crystal, space group, case, theory, volume [Å^3/atom], experiment
Zr4MoGe3, I4/mcm, -, DFT (PBEsol), 18.0, -
IrCo4Ag3, P3m1, -, DFT (PBEsol), 13.3, -
Hf3PdCoNiAl3, P-6, -, DFT (PBEsol), 15.7, -
In3GeN, Pm-3m, at p = 12 GPa, MS-B86bl, 18.1, -
ordered Hg0.2Cd0.8Se0.2Te0.8, Cm, at p = 4.5 GPa, Stillinger-Weber (force field), 29.8, -
Zr4MoN3, P63/mmc, -, MACE-MPA-0 (machine-learned potential), 14.0, -
C7H5Br2NO2, P-1, -, r²SCAN+D3(BJ), 12.0, "volume = 12.35 Å³/atom (293 K, diffraction)"
SmFe2C2, I4/mmm, -, MACE-MPA-0 (machine-learned potential), 11.7, -